DFT results

CuSn3O4 in P4mm / r²SCAN+rVV10 / a-axis length: 3.802 Å / unit-cell edge length c: 8.997 Å / mass per unit volume: 6.174 g/cm3 / mean nearest-neighbour distance: 2.114 Å / shortest bond length from Cu to its first coordination sphere: 1.935 Å / longest Cu–neighbour distance in the first coordination sphere: 1.935 Å
tetragonal Zr5SiN8 in I-4 / HSE06@PBE / calculated smallest direct gap: 2.527 eV
tetragonal Be12Ti / PET-OMat-S (machine-learned potential) / V/N: 8.6 Å³ per atom
V3MoSe8 in P-6m2 / rVV10 / E_form: -0.63 eV per atom
orthorhombic Cr3NiB2C in Cmcm / DFT-PBE / V/N: 8.5 Å³ per atom
cubic GeCo in Pm-3m, ferromagnetic / DFT-r2SCAN / net spin moment: 0.47 μ_B/atom
MoSe2, sheet / DFT-PBE / valence band maximum below the vacuum level: 5.33 eV
rhombohedral LaLuAl2O6 in R32 / revTPSS / reciprocal of the direction-averaged inverse hole effective mass: 0.887 mₑ
orthorhombic AlInGa2P3As in Ima2 / DFT (LDA) (remark: doubtful: it includes the strain energy of another functional's geometry) / total-energy difference E − E(ordered Pm): -5.581 meV atom⁻¹
orthorhombic In2AlN3 in Cmc2_1 / DFT-HSE06 / calculated smallest direct gap: 2.094 eV
tetragonal MnCo6Pt in P4/mmm / PET-OMat-S (machine-learned potential) / bulk modulus B: 80 GPa
ZrNi3GeSi3 in Pm, on the lattice of TiNi3GeSi3 / DFT-PBEsol / mean nearest-neighbour distance: 2.332 Å / average of the 12 shortest interatomic distances from the Zr site: 2.793 Å
monoclinic ZrGeO4 in P2_1/c / DFT (LDA) (remark: doubtful: the result may have an error that comes from the set-up or the analysis) / conduction-band effective mass: 0.76 mₑ
Ru3IrO8 in Cmmm, +2% biaxial strain in the (010) plane / LAK / electronic DOS in a window of about ±0.4 eV centered on the Fermi energy: 0.497 states/eV per atom / total energy per atom referenced to zero strain: 16.45 meV atom⁻¹ / avg. in-plane stress (+ = tension): 11.96 GPa
monoclinic Zn2InAl3O8 in Cm, +1% uniaxial strain parallel to [100] / DFT-PBE / longest O–neighbour distance in the first coordination sphere: 2.229 Å / ⟨ε_⊥⟩: -0.266 %
ZrCr3N4 in Cmmm / HSE03 (remark: not the ground state) / maximum local spin moment: 2.562 μ_B
rhombohedral InGaCuO4 in R3m, +0.75% uniaxial strain parallel to [11-20] / DFT-PBEsol / electronic DOS in a window of about ±0.2 eV centered on the Fermi energy: 0.320 states/eV per atom / spin polarization near E_F: -85.00 % / maximum local spin moment: 0.594 μ_B
CsNaSe in P4/nmm / DFT-PBEsol (remark: without LO-TO splitting) / top zone-centre optical mode: 190 cm⁻¹
rhombohedral BiRuO3 in R3c, (0001) in-plane biaxial strain of +1.5% / DFT-PBE / V/N: 12.5 Å³ per atom
monoclinic ordered Ge0.125Si0.875 in Pm / PET-OMat-S (machine-learned potential) / bulk modulus B: 82 GPa
ScInSi2O7 in C2 / DFT-PBEsol / conduction-band effective mass: 0.51 mₑ
hexagonal MoFeSn in P6_3/mmc, (0001) in-plane biaxial strain of -3% / PET-OMat-S (machine-learned potential) / total energy per atom referenced to zero strain: 29.08 meV atom⁻¹ / avg. in-plane stress (+ = tension): -10.18 GPa
beta-Sn3N4 / DFT-PBE / E_form: 0.44 eV per atom
monoclinic Sr2Pd2In in C2/c, (100) in-plane biaxial strain of +1.5% / DFT-r2SCAN / V/N: 26.2 Å³ per atom [expt.: unstrained Sr2Pd2In (C2/c): volume = 25.54 Å³/atom (diffraction)]